Computed values

When hcp Ru (space group P63/mmc) is calculated with revPBE+SOC, the density of states within about 0.2 eV of the Fermi energy is 0.792 states/eV per atom and the avg. Fermi velocity v_F is 6.977 10⁵ m/s. We ran r²SCAN on Ag2SO4 (silver(I) sulfate) (space group #70) (lattice parameters set to Na2SO4 values) and found that its computed energy band gap is 1.9 eV. Experiment gives Ag2SO4 (Fddd) an optical gap of 3.86 eV (at room temperature, by diffuse reflectance, on a polycrystalline sample). We ran HSE on 15R-SiC (space group R3m) (+1% biaxial strain in the (0001) plane, other dimensions held) and found that its computed smallest direct gap is 4.284 eV. Measurements on unstrained SiC (3C, F-43m) find a smallest direct gap of 6.0 eV (298 K). We ran PET-OMat-S (machine-learned potential) on CdNi2O4 (space group #88) and found that its lowest Γ-point phonon frequency excluding acoustic modes (imaginary reported as negative) is 110.5 cm⁻¹. We ran MACE-MPA-0 (machine-learned potential) on LiLa2ZnGa2 (space group #187) (remark: doubtful: it relaxed to a cell whose proportions differ from the given one's by over 8%) and found that its K_0 is 44 GPa. When CuHFCl (space group #160) is calculated with LDA, the average volume per atom is 15 Å^3/atom. We ran LAK on Nb2WMo2 (space group #166) (ε_biax = -3% in the (0001) plane, all other strains zero) and found that its density of states within about 0.2 eV of the Fermi energy is 0.469 states/eV per atom. When Mg4CuSe5 (space group #139) (ε_biax = +0.75% in the (001) plane) is calculated with GGA-PBEsol, the density of states within about 0.2 eV of the Fermi energy is 0.323 states/eV per atom, the strain energy per atom is 0.965 meV per atom and the avg. in-plane stress (+ = tension) is 1.016 GPa. When MgZn3Se4 (space group #8) is calculated with GGA-PBE, the average volume per atom is 24 Å^3/atom. We ran GGA-PBEsol on WTiV2Si4 (space group #25) (ε_biax = -1.5% in the (100) plane) and found that its density of states within about 0.2 eV of the Fermi energy is 0.474 states/eV per atom, its strain energy per atom is 4.155 meV per atom and its avg. in-plane stress (+ = tension) is -3.252 GPa. When PbGeO3 (lead metagermanate) (space group #221) (-2% uniaxial strain parallel to [001]) is calculated with SCAN, the average volume per atom is 11 Å^3/atom. In experiments on unstrained PbGeO3 (R-3), the volume is 17.08 Å³/atom (293 K, diffraction). When TaNbO5 (space group P2/m) (-0.5% biaxial strain in the (100) plane) is calculated with GGA-PBEsol, the computed energy band gap is 1.8 eV. We ran GGA-PBE on CdMgZn2Te4 (space group #25) (+4.5% axial strain along [010] at fixed cross-section) and found that its computed energy band gap is 0.8 eV. When VZn3 (space group #221) is calculated with r²SCAN, the density of states within about 0.2 eV of the Fermi energy is 0.460 states/eV per atom and the avg. Fermi velocity v_F is 3.877 10⁵ m/s. When InGaAl2O6 (space group Cm) (-3% biaxial strain in the (100) plane) is calculated with GGA-PBE, the average volume per atom is 11 Å^3/atom. We ran GGA-PBEsol on CdHgSSe (space group #160) (ε_biax = -3% in the (0001) plane, all other strains zero) and found that its mean nearest-neighbor separation is 2.511 angstrom, its shortest S–neighbor distance in the first coordination shell is 2.478 angstrom and its maximum first-shell bond length around sulfur is 2.516 angstrom.